Computed values

Task: estimate the DFT (r2SCAN) result for BaNbNO2 in P4mm.
Answer: volume 15 Å³ per atom

Q: What does r²SCAN-L give for indium aluminum nitride (InAlN2) in #26?
A: The volume is 13 Å³ per atom.

Q: What does hybrid DFT (HSE06) give for silver mercury indium selenide (AgHg2InSe4) in #121?
A: The volume is 29 Å³ per atom.

Task: estimate the hybrid DFT (HSE06) result for AlAsO4 in #152.
Answer: volume 14 Å³ per atom
Experimentally, it has a volume of 13.61 Å³/atom (173 K, diffraction).

Task: estimate the HSEsol result for titanium zirconium vanadium germanide (Ti2ZrVGe2) in #115.
Answer: volume 16 Å³ per atom

Q: What does hybrid DFT (HSE06) give for cesium strontium hydride (Cs2SrH4) in #139?
A: The volume is 26 Å³ per atom.

Task: estimate the hybrid DFT (HSE06) result for Cd5MgS4Te2 in #8.
Answer: volume 28 Å³ per atom

Task: estimate the DFT (r2SCAN) result for BiO3Sb in #33 (-1.5% uniaxial strain along [100]).
Answer: volume 18 Å³ per atom

Q: What does r²SCANh give for HgSSeZn in #160 (-0.5% biaxial strain in the (0001) plane)?
A: The volume is 24 Å³ per atom.

Q: What does DFT (PBEsol) give for Ga3AlBSb5 in R3m?
A: The volume is 26 Å³ per atom.

Task: estimate the r²SCAN+rVV10 result for Br4F4Pb3Sn in #8 (+0.8% uniaxial strain along [010]) (remark: doubtful: the cells may differ in a second way, such as a distortion that only some of them made, so their differences needn't come from the stated change).
Answer: volume 26 Å³ per atom

Q: What does DFT (r2SCAN) give for Pb4SSeTe2 in #160 (at 3 GPa)?
A: The volume is 30 Å³ per atom.

Task: estimate the SOGGA11 result for the Ti-Pd compound TiPd2 in #139.
Answer: volume 16 Å³ per atom

Task: estimate the DFT (r2SCAN) result for GeP2Zn in #115 (+1% biaxial strain in the (001) plane).
Answer: volume 20 Å³ per atom
In experiments on unstrained GeP2Zn (I-42d), the volume is 20.05 Å³/atom (diffraction).

Task: estimate the DFT (PBEsol) result for CsFrH4Pt2Rb2 in #38.
Answer: volume 24 Å³ per atom

Q: What does rigid-ion Morse (force field) give for magnesium zinc oxide (MgZnO2) in #156 (+4.5% uniaxial strain along [0001])?
A: The volume is 12 Å³ per atom.

Q: What does PET-OMAD-S (machine-learned potential) give for AlB2N3 in #44 (at 4 GPa)?
A: The volume is 7 Å³ per atom.

Task: estimate the BEEF-vdW result for Ge4S3SeTe4 in P3m1.
Answer: volume 27 Å³ per atom

Task: estimate the DFT (PBEsol) result for LaScGa2 in P4/mmm (+0.5% uniaxial strain along [001]).
Answer: volume 22 Å³ per atom

Task: estimate the mBEEF result for scandium aluminum boride (ScAlB4) in #191 (2 + 2 superlattice).
Answer: volume 9 Å³ per atom

Task: estimate the N12 result for hafnium vanadium titanium nitride (HfVTi2N4) in #139 (remark: not the ground state; doubtful).
Answer: volume 10 Å³ per atom

Task: estimate the DFT (r2SCAN) result for the La-Cu compound La2Cu in #58.
Answer: volume 32 Å³ per atom

Task: estimate the hybrid DFT (HSE06) result for the Zr-Pt-Ni-Zn compound ZrPtNiZn in #119.
Answer: volume 15 Å³ per atom

Task: estimate the DFT (r2SCAN) result for CN in Pnnm.
Answer: volume 6 Å³ per atom

Task: estimate the hybrid DFT (HSE06) result for Po2SSeZn4 in #82 (+1% uniaxial strain along [110]).
Answer: volume 26 Å³ per atom

Task: estimate the PBEsol+D3(BJ) result for cesium strontium gallium chloride (CsSrGaCl6) in #149.
Answer: volume 32 Å³ per atom

Task: estimate the hybrid DFT (HSE06) result for zirconium titanium oxide (ZrTi2O) in #74 (remark: doubtful: the cells may differ in a second way, such as a distortion that only some of them made, so their differences needn't come from the stated change).
Answer: volume 15 Å³ per atom
In the lab, ZrTi2O (Cmmm) shows a volume of 15.04 Å³/atom (diffraction).

Q: What does DFT (PBEsol) give for AsSc2Te in #194?
A: The volume is 22 Å³ per atom.

Task: estimate the PET-OMat-S (machine-learned potential) result for calcium rhenium fluoride (CaReF6) in #148.
Answer: volume 19 Å³ per atom

Task: estimate the hybrid DFT (HSE06) result for strontium zirconium titanium oxide (Sr2ZrTiO6) in #12.
Answer: volume 13 Å³ per atom

Q: What does DFT (r2SCAN) give for Ba3Se2Te in #164?
A: The volume is 39 Å³ per atom.

Task: estimate the DFT (r2SCAN) result for cesium beryllium phosphide (CsBeP) in #187.
Answer: volume 24 Å³ per atom